Computed values

TiSiC2 [R3m], -0.8% uniaxial strain along [0001] by r²SCAN+D3(BJ)-ATM => V/N 11.6 Å3/atom
Cd2HgS2Te [P3m1] by Stillinger-Weber (force field) => bulk modulus B 53 GPa
iron chromium oxide FeCrO4, sheet, in-plane uniaxial ε = +1.5%, ⊥ shortest lattice translation by PBE => magnetization M 0.74 μB/atom
hafnium tantalum carbide HfTa2C3 [#164] by AM05 => mean density of states in a window of roughly ±0.2 eV centred on EF 0.272 states/eV per atom
alpha-NaAlO2 [R-3m], -0.5% uniaxial strain along [1-100] by PET-OMat-S (machine-learned potential) => strain energy 0.236 meV atom⁻¹, uniaxial stress (tension positive) -1.493 GPa
strontium zirconium tin carbide Sr3Zr3Sn2C2 [#115] by PET-MAD-S 1.6 (machine-learned potential) => lowest zone-center optical phonon frequency (negative if imaginary) -316.1 1/cm
rock-salt SrS [Fm-3m] by GW (G₀W₀@PBE) => calculated smallest valence-to-conduction band gap at the same k-point 4.470 eV [measured: smallest direct gap 4.83 eV (NaCl type, single crystal, 2 K, direct gap at X point)]
potassium tin arsenide K5SnAs3 [#14], +1% equibiaxial strain in (001) by HSE06@PBE => calculated band-gap energy 1.24 eV
Co3NiAl2 [Amm2] by PBE => magnetization M 0.64 μB/atom
scandium cobalt silicide Sc5Co4Si6 [#71] by PBE => magnetization M 0.00 μB/atom
barium titanium oxide BaTiO3 [#221] by GW (G₀W₀@PBEsol) => calculated smallest valence-to-conduction band gap at the same k-point 3.365 eV [measured: band gap 3.41 eV (thermal gap from high-temperature equilibrium conductivity (above 600 C), conductivity minimum vs PO2)]
wurtzite CdS [P63mc] by PBE => bulk modulus B 53 GPa [measured: bulk modulus 59 GPa (hexagonal, polycrystal, 293 K)]
BiInSe2Te, sheet, isotropic in-plane strain of +0.5% by PBEsol => strain energy 0.225 meV atom⁻¹, mean in-plane 2D stress (positive = tensile) 0.417 N/m
tin lead silicide SnPbSi6 [#160] by PBE => V/N 24.3 Å3/atom
ZrSiC2 [#156] by PBE => ρ 4.425 g/cc, average nearest-neighbor distance 2.004 Å, a-axis length 3.324 Å, cell parameter along the c axis 16.86 Å, average Zr-site bond length (4 nearest neighbors) 2.148 Å
4H-SiC [#186], P = 2 GPa by PBEsol => V/N 10.2 Å3/atom [measured: SiC (24-layer polytype, R3m) at ambient pressure: volume 10.37 Å³/atom (diffraction)]